r²SCAN+rVV10 gives C28H24N8O10Zn [P-1] an atomic volume of 9.1 A^3/atom.
r²SCAN+rVV10 predicts that Ba$_3$Mg$_2$Bi$_4$ [#12] has an atomic volume of 36.9 A^3/atom.
r²SCAN predicts that NbFe$_4$Sn [#216] has an atomic volume of 14.1 A^3/atom.
r²SCAN predicts that K2TaF7 [Pnma] has an atomic volume of 16.0 A^3/atom. When K2TaF7 (P21/c) is measured, the volume is 15.84 Å³/atom (diffraction).